compound  symmetry  case  theory  remark  result  lab value
SnSr4O5  P2_1/c, monoclinic  -  DFT (r2SCAN)  -  E_form -2.67 eV atom⁻¹  -
AlLa3O  Pm-3m, cubic  -  r2SCAN+rVV10  -  rigidity modulus 42.3 GPa; Young modulus 106 GPa  -
CsTiS2  I-4m2  (112) surface  DFT (r2SCAN)  may be polar  γ_surf 0.27 J m⁻²  -
IrY2O5  C2/m, monoclinic  -  DFT (r2SCAN)  -  E_form -2.74 eV atom⁻¹  -
CoFeTiSi  Fm-3m, cubic  -  DFT (r2SCAN)  -  rigidity modulus 133 GPa; Young modulus 329 GPa  -
NiBiLa2O6  P-1, triclinic  -  r2SCAN+U+rVV10  -  largest local moment 1.66 μB; saturation magnetization 0.00 T; energy gain of the FM state over the most stable alternative spin configuration -51.1 meV per magnetic atom  -
Si2CO6  I4_1/a, tetragonal  -  r2SCAN+rVV10  -  volume 13.3 Å^3/atom  -
Ga2TeSe2  I4_1md, tetragonal  -  AFQMC on cohesion (with the RPA's size correction)  -  E_coh (AFQMC) 3.31 eV atom⁻¹; relative correlation contribution to the cohesive energy 45 %  -
CoY  I4_1/amd, tetragonal  -  DFT (r2SCAN)  -  largest local moment 1.38 μB; saturation magnetization 0.00 T; magnitude of the spin polarisation of the Fermi-level density of states 0.00 %; energy gain of the FM state over the most stable alternative spin configuration -71 meV per magnetic atom  CoY (amorphous): saturation moment per atom = 0.3 μB (film, 4.2 K)
Cs3Rb(O2)3  R-3c  -  r2SCAN+rVV10  -  E_form -1.07 eV atom⁻¹  -
AgNaSe  P4/nmm, tetragonal  -  DFT (r2SCAN)  -  calculated band gap 0.55 eV  -
cubic perovskite ZrBaO3  -  -  r2SCANh  -  calculated band gap 4.57 eV  band gap = 4.8 eV (cubic perovskite, powder, UV-visible spectroscopy)
AlHfC  P4/nmm, tetragonal  -  DFT (r2SCAN)  -  calculated band gap 0.00 eV  -
Co3Ta  P6_3/mmc, hexagonal  -  DFT (r2SCAN)  -  rigidity modulus 106 GPa; Young modulus 272 GPa  -
Ta2RhZn  R-3m  -  DFT (r2SCAN)  -  volume 16.0 Å^3/atom  -
AlGaIn2FeO6N  P6_3mc, hexagonal  -  r2SCAN+U  -  E_form -1.92 eV atom⁻¹  -
Zn2Cu3O5  P222, orthorhombic  -  DFT (r2SCAN)  -  largest local moment 0.58 μB; saturation magnetization 0.00 T; energy gain of the FM state over the most stable alternative spin configuration -52 meV per magnetic atom  -
Mn4GaSb  P-6m2  (11-20) surface  DFT (r2SCAN)  -  γ_surf 0.88 J m⁻²  -
TiGa2O4Se  P1, triclinic  -  r2SCAN+U+rVV10  -  volume 13.7 Å^3/atom  -
Ba2AsO4F  I-42d, tetragonal  -  DFT (r2SCAN)  -  volume 18.2 Å^3/atom  -
InAg2As  P2_1, monoclinic  -  r2SCAN+rVV10  -  E_form -0.12 eV atom⁻¹  -
Al8Cu23Hf  Fm-3m, cubic  -  DFT (r2SCAN)  -  E_form -0.15 eV atom⁻¹  -
HfInZnN3  P2_1, monoclinic  -  DFT (r2SCAN)  -  magnetic moment 0.00 Bohr magnetons per atom  -
Sc2SeS2  C2/m, monoclinic  -  r2SCAN+rVV10  -  magnetic moment 0.00 Bohr magnetons per atom  -
CdPbCs2Se4  C2, monoclinic  -  hybrid DFT (HSE06)  -  calculated band gap 2.01 eV  -
Bi6Sn5Zn4Te  F-43m, cubic  -  r2SCAN+rVV10  -  E_form -0.01 eV atom⁻¹  -
La2Te2O12S2  P-1, triclinic  -  r2SCAN+rVV10  -  magnetic moment 0.00 Bohr magnetons per atom  -
AlLiSe2  I-42d, tetragonal  -  HSEsol  -  volume 22.7 Å^3/atom  -
PtSc  R-3m, rhombohedral  -  DFT (r2SCAN)  -  rigidity modulus 32 GPa; Young modulus 89 GPa  -
rock-salt LaAs  -  -  r2SCAN+rVV10  -  B0 72 GPa  bulk modulus = 92 GPa
ScMnO3  Cc, monoclinic  -  DFT (r2SCAN)  -  B0 175 GPa  -
TiMnCa2Sr2Ge2O12(01-1) surface  P1, triclinic  -  DFT (r2SCAN)  -  γ_surf 1.35 J m⁻²  -